| crystal | symmetry | theory | result | experiment |
|---|---|---|---|---|
| B1 RbCl | - | r2SCANh | single-crystal elastic constant C33 40.2 GPa; single-crystal elastic constant C44 4.9 GPa; single-crystal elastic constant C66 4.9 GPa | C44 4.7 GPa (cubic, 298 K) |
| hexagonal close-packed Re | - | BLYP | incompressibility 323 GPa | bulk modulus 372 GPa (hcp, earlier compression experiment) |
| NaYbP$_2$S$_6$ | P$\bar{1}$, no. 2 | RPBE | magnetic moment per atom 0.10 μB per atom | - |
| rhombohedral B$_4$C | R$\bar{3}$m, no. 166 | r²SCAN | cell parameter a 5.634 Å; lattice parameter c 12.077 Å | a = 5.6, c = 12.1 Å |